Formula  Symmetry  Case  Theory  Remark  Mean atomic volume [Å³/atom]  observed
NiMg₂Se₄  Imma, #74  -  BEEF-vdW  -  22.9  -
Ti₃TaC₂Si₂  Pmm2, #25  at 9 GPa  MACE-MPA-0 (machine-learned potential)  -  12.9  -
Au₂Cr  Pnma, #62  at 6 GPa  PBEsol  -  15.5  -
Zn₄Ni₂ScY₅  C2/m, #12  +2% biaxial strain in the (001) plane  HSE12s  -  21.8  -
spinel Ga₂ZnO₄  Fd-3m, #227  +0.5% biaxial strain in the (001) plane  r2SCAN  -  10.4  -
β-PbO  Pbcm, #57  at 2 GPa  PET-OMAD-S+D3(BJ) (machine-learned potential)  -  16.9  PbO (Pbcm) at ambient pressure: volume = 19.30 Å³/atom (diffraction)
CO₂  Pbcn, #60  -  r2SCAN+D4  -  14.3  CO2 (Pa-3): volume = 14.82 Å³/atom (150 K, diffraction)
SnCo₃Y₃  Cmcm, #63  -  r2SCAN  doubtful  20.3  -
MnCo6Ga6  Immm  -  PBEsol  -  12.8  -
HfNi2Ru4Zn  Amm2  -  HSE06  -  13.6  -
Fe5InAl4  P4/mmm  -  MACE-MPA-0 (machine-learned potential)  -  12.8  -
CoSrSb  P6₃/mmc, #194  -  HSE06  doubtful: the run may have ended in a false, metastable or unconverged electronic or spin state  24.7  -